- L12 TiCo3: r²SCAN largest atom-resolved magnetic moment 1.33 μB, magnetisation μ0M 0.71 T, abs((N_↑ − N_↓)/(N_↑ + N_↓)) at EF 93 %
- La3Te4 (#220): PBEsol, Reuss's bound at 300 K PBEsol Reuss bulk modulus KR at 300 K 55.1 GPa; vs observed: bulk modulus 50 GPa (experimental value quoted in Table 1)
- ZnTiWO6 (R3): DD-r2SCANH with spin-orbit coupling calculated bandgap energy 4.50 eV
- CsHgNbTe4 (#82): r2SCAN, of the electrons alone, at long wavelengths optical refractive index 2.624, birefringence δ 0.260
- Zr3ReIn (#107): r²SCAN calculated bandgap energy 0.00 eV
- Rb2SnBr4 (#64): r2SCAN+rVV10 energy separation between the highest and second-highest valence bands at the VBM k-point 1.83 eV, minimum energy separation to the next conduction band for states near the CBM 0.28 eV, minimum energy spacing between the highest and second-highest valence bands near the band edge 1.69 eV, average effective mass of the heavier carrier 0.34 m₀
- BeP2O6 (#121): r2SCAN+rVV10 calculated smallest direct gap 6.93 eV
- K2(NO3)(N3) (#38): r²SCAN optical dielectric constant 2.30, lowest zone-center optical phonon frequency -74 cm⁻¹, maximum zone-center phonon frequency with LO-TO splitting 2189 cm⁻¹
- β-SnS: HSE06 calculated smallest direct gap 1.11 eV; vs observed: SnS (orthorhombic, Pnma): smallest direct gap 1.3 eV (bulk)
- Ta2BSe2 (#166): r2SCAN+D4 ρλ along the worst axis 128.8 10⁻¹⁶ Ω m², in-plane averaged ωp 4.73 eV
- LiI (#186): r2SCAN+rVV10 lowest zone-center optical phonon frequency 31 cm⁻¹, maximum zone-center phonon frequency with LO-TO splitting 340 cm⁻¹
- CrB-type ScSi: r2SCAN, from the Fermi surface average unscreened plasma frequency 4.05 eV